Task: estimate the DFT-PBE result for the (11-20) facet of gold cobalt arsenide (AuCoAs2) (#164) (7.7 Å thick).
Answer: work function Φ 4.88 eV

In the lab, ZnSe (phase not stated) shows an ionisation energy of 6.82 eV (photothreshold).
Q: What does LAK give for the (10-10) facet of wurtzite ZnSe (13.8 Å thick)?
A: The ionization energy is 5.97 eV.

Q: What does DFT-PBEsol give for Ti4CN3 (#12)?
A: The V/N is 9.4 Å³ per atom.

Task: estimate the vdW-DF result for the (110) facet of lithium arsenide (Li3As) (#225) (15.2 Å thick) (remark: doubtful: it includes the strain energy of another functional's geometry).
Answer: specific surface energy 0.77 J m⁻²

Q: What does DFT-PBE give for V_Hf^0 (site 2 of 2) in ordered Hf0.75Zr0.25Se2 (#12) (24-atom host supercell) (remark: doubtful: the moment doesn't fit the electron count, so bands are partly filled on this k-mesh)?
A: The total magnetization of the cell is 2.137 μB and the maximum spin magnetic moment on a single atom is 0.366 μB.

Task: estimate the DFT-PBEsol result for the (110) facet of ordered Zr0.5Ti0.5Si (#31) (9.7 Å thick).
Answer: average nearest-neighbor distance ⟨dNN⟩ 2.503 Å, slab thickness between the outermost nuclei 9.311 Å and minimum atomic pair distance r_min 2.399 Å

Q: What does PBE+D3(BJ) give for AlIn2GaAs2Sb2 (#25)?
A: The V/N is 29.1 Å³ per atom.

In experiments on MgGeN2 (Pna21), the band gap is 4.28 eV (film, optical transmittance).
Task: estimate the HSE06@PBE result for C_N (site 1 of 2) in wurtzite-derived MgGeN2 (1/16 substitution).
Answer: calculated max. energy gap near EF 1.841 eV, calculated HOMO-LUMO energy gap ΔEHL 1.747 eV, total magnetization of the cell 1 μB and maximum spin magnetic moment on a single atom 0.212 μB

Task: estimate the DFT-PBE result for ordered Sn0.5Si0.5C (#122).
Answer: V/N 13.1 Å³ per atom

Task: estimate the DFT-PBEsol result for V_In^0 (next to 3 In and 3 Te) in indium telluride (In4Te3) (#166) (28-site supercell, μ_In at the In-rich limit) (remark: doubtful).
Answer: formation enthalpy 0.55 eV

Task: estimate the DFT-PBEsol result for the (001) facet of C54 TiSi2 (#70) (4.3 Å thick).
Answer: average nearest-neighbor distance ⟨dNN⟩ 2.470 Å, slab thickness between the outermost nuclei 2.207 Å and minimum atomic pair distance r_min 2.441 Å

Task: estimate the PBE+D3(BJ) result for a two-dimensional structure of Ga3TeSe2 (remark: doubtful: it includes the strain energy of another functional's geometry).
Answer: formation enthalpy -0.41 eV per atom